Calculated properties

HSE06@PBE predicts that ordered Sn₀.₅Si₀.₅O₂ (Cmmm, orthorhombic) (applied [001]–[010] shear of +4.5%) has a computed band gap of 4.16 eV.
DFT-PBE gives ordered In₀.₅Al₀.₅Sb (P-4m2, tetragonal) (under biaxial strain of +1% in the (110) plane) a hole mass (harmonic mean over directions) of 0.072 m_e.
PBE+D3(BJ) predicts that NbS₃SeW (P3m1, trigonal) (under biaxial strain of -1.2% in the (0001) plane) has a strain normal to the (0001) plane of 0.298 %.
rigid-ion Morse (force field) predicts that ordered Mg₀.₅Zn₀.₅O (R-3m, rhombohedral) (-3% strain along [0001], no Poisson relaxation) has an energy relative to the unstrained cell of 8.893 meV/atom and a uniaxial stress, positive in tension of -10.38 GPa.
r2SCAN+rVV10 predicts that Se₃SnTeZr (P3m1, trigonal) (remark: doubtful: it includes the strain energy of another functional's geometry) has an energy of formation of -0.88 eV per atom.
AM05 gives MnPd₂Sb (P4/mmm, tetragonal) (AFM stacking of FM (001) layers) (remark: doubtful: it includes the strain energy of another functional's geometry) an energy relative to the ferromagnetic start of -199.1 meV per Mn atom.
PET-MAD-S 1.6 (machine-learned potential) gives YSc2In3N6 (P3m1) a lowest optical phonon at the zone centre (negative if imaginary) of 70.05 cm⁻¹.
TPSS gives CdSnMgO3 (Pmm2) a hole mass (harmonic mean over directions) of 1.525 m_e.
DFT (LDA) gives AuBe (P2₁3, cubic) a volume of 12.4 Å³ per atom. In experiments on AuBe (P213), the volume is 12.71 Å³/atom (diffraction).
DFT-r2SCAN gives bcc W an elastic constant C44 of 152.1 GPa. Experimentally, W (Im-3m) has a C44 of 151 GPa (bcc, single crystal, 298 K).
DFT-r2SCAN predicts that Li₂O₄TaZn (P-6m2, hexagonal) has a density of states within about 0.2 eV of the Fermi level of 0.077 states/eV per atom.
DFT-r2SCAN gives Cd3PAs (Cmme) a density of states within about 0.2 eV of the Fermi level of 0.101 states/eV per atom.